{"compound": "gallium sesquisulfide", "space_group": "R-3m", "system": "external pressure of 3 GPa", "method": "r2SCAN+D3(BJ)", "volume [Å³ per atom]": 18, "lab value": "Ga2S3 (Cc) at ambient pressure: volume 21.34 Å³/atom (294 K, diffraction)"}
{"compound": "In4NaI5", "space_group": "R-3m", "system": "+2.4% (0001) biaxial strain", "method": "PET-OMat-S (machine-learned potential)", "volume [Å³ per atom]": 43}
{"compound": "Ru2GdGeSi", "space_group": "I4mm", "method": "r2SCAN", "volume [Å³ per atom]": 17}
{"compound": "CdSn3O4", "space_group": "I4mm", "system": "at 8 GPa", "method": "HSE06+D3", "volume [Å³ per atom]": 15}